Calculated properties

Cs4ZnSb2 (R-3m) by PET-OMAD-S (machine-learned potential) → bulk modulus K 12 GPa
Ca3SrTaNbO9 (P3m1) by WC (remark: doubtful: it includes the strain energy of another functional's geometry) → formation enthalpy -2.9 eV atom⁻¹
CsRb2MnO4 (I-4) by DFT-HSE06 → formation enthalpy -1.5 eV atom⁻¹
TaAgAl (P4/nmm) by PET-OMat-S (machine-learned potential) → wavenumber of the lowest-lying optical phonon at the Brillouin zone centre (negative if imaginary) 65.41 cm^-1
NaTl4Br3I2 (C2/m) by DFT-PBEsol → formation enthalpy -1.0 eV atom⁻¹
Hf3Pd3Cu2AuIn3 (Imm2) by DFT-r2SCAN → average distance between Au and its 8 nearest neighbours 2.866 angstrom
WMoSiGe3 (Cm), -0.5% uniaxial strain along [100] by MACE-MPA-0 (machine-learned potential) → strain energy 0.383 meV/atom, σ (uniaxial, tension positive) -1.650 GPa
CsRbTe (P4/nmm) by PET-MAD-S 1.6 (machine-learned potential) → bulk modulus K 12 GPa
LuScZnIn (I4/mmm), +3% (110) biaxial strain by DFT-r2SCAN → length of lattice vector a 4.917 angstrom, unit-cell parameter c 14.61 angstrom, ρ 7.539 g cm⁻³, average distance from each atom to its closest neighbor 3.009 angstrom, shortest bond length from In to its first coordination sphere 3.137 angstrom, distance from In to its farthest first-shell neighbor 3.652 angstrom
SrZn2Ge2 (C2/m) by vdW-DF-cx → near-Fermi-level density of states (DOS, window half-width ≈ 0.2 eV) 0.150 states/eV per atom, mean ρ0 × λ over crystal directions 59.57 10⁻¹⁶ Ω m²
ordered NbAs0.5P0.5 (Imm2) by DFT-PBEsol → average volume per atom 16 A^3/atom
InSbTeSSe (Pm) by rVV10 (remark: doubtful: the cell and its end members may not have kept one structure) → formation energy referenced to the P21/m phases of InSbS2Se and InSbTe2Se 55.04 meV/atom
Pd2PtAl (P4/mmm) by PET-OMAD-S (machine-learned potential) → GH 68.09 GPa, modulus of elasticity (Hill average) 183.0 GPa, C11 287.0 GPa, C12 134.0 GPa, C13 168.4 GPa, C33 243.1 GPa
CaGa2Se4 (P-42m) by PBEsol+D3(BJ) → wavenumber of the lowest-lying optical phonon at the Brillouin zone centre (negative if imaginary) 52.49 cm^-1
Mn3Ga2Al (Cmmm) by r2SCAN+rVV10 → average volume per atom 13 A^3/atom
Ca2HfZrSbP3 (Pm) by PET-MAD-S 1.6 (machine-learned potential) → GH 51.55 GPa, modulus of elasticity (Hill average) 126.1 GPa, maximum phonon frequency at Γ (simulation cell) 312.2 cm^-1, formation energy referenced to the P2/m phases of Ca2HfZrSb4 and Ca2HfZrP4 39.91 meV/atom, polycrystalline Poisson's ratio ν (Hill average) 0.223, isotropic aggregate VP 5.296 km/s
SrAg2Au2 (I4/mmm) by DFT-HSE06 → calculated E_gap 0.0 eV
Ag2GeTe3 (Cm) by DFT-HSE06 → average volume per atom 32 A^3/atom
KSbS2 (C2/c), +1.5% uniaxial deformation along [010] by PET-MAD-S 1.6+D3(BJ) (machine-learned potential) → lattice thermal conductivity (κxx + κyy + κzz)/3 at 300 K 1.512 W/mK, κl,avg (300 K, no isotope scattering) 1.517 W/mK [experimental value: unstrained KSbS2 (C2/c): thermal conductivity = 1.58 W/(m K) (300 K)]
TiMnRhSi (F-43m) by MACE-MPA-0 (machine-learned potential) → isotropic aggregate VP 6.995 km/s, transverse acoustic velocity vT in polycrystalline form 3.951 km/s, Debye temperature (elastic) 559.9 K
B4AsP3 (Cm) by PET-OMAD-S (machine-learned potential) → formation enthalpy -0.3 eV atom⁻¹
Ba2Te2SeS (P1) by mBEEF → formation enthalpy -1.5 eV atom⁻¹
Mo4WRu3 (I4/mmm), on the lattice of Ta4WRu3 by DFT-HSE06 → near-Fermi-level density of states (DOS, window half-width ≈ 0.2 eV) 0.936 states/eV per atom
TaMoS3Te (P3m1) by LDA (VWN) → total magnetic moment per atom 0.0 μB per atom